DFT results

Calculations on the Sm-Pd-Al compound SmPd2Al3 (P6/mmm) with revTPSS yield a lattice parameter a of 5.377 Å and a lattice parameter c of 4.214 Å. Experimentally, it has a = 5.397, c = 4.199 Å (single crystal, 20 K, single-crystal neutron diffraction). With r²SCAN, we obtain for spinel silver tungstate a lattice parameter a of 9.347 Å. Experimentally, it has a = 9.335 Å (powder X-ray diffraction).